Compound, Symmetry, System, measured, Method, Remark, Result
ordered ZnSe0.25Te0.75, "P-4m2, no. 115", -, -, DFT-PBE, -, volume 28 Å³/atom
cubic Na3SbSe4, -, -, volume = 26.38 Å³/atom (diffraction), PBE+D3(BJ), -, volume 25 Å³/atom
Fe2OF3, Cmcm, +1% biaxial strain in the (001) plane, -, LDA+U, not the ground state; doubtful, density of states within about 0.4 eV of the Fermi energy 0.308 states/eV per atom; spin polarization P close to the Fermi level -100 %
BaCl2F2Zn, "R-3m, no. 166", -, -, HSE06@PBE, -, theoretical E_g 5.4 eV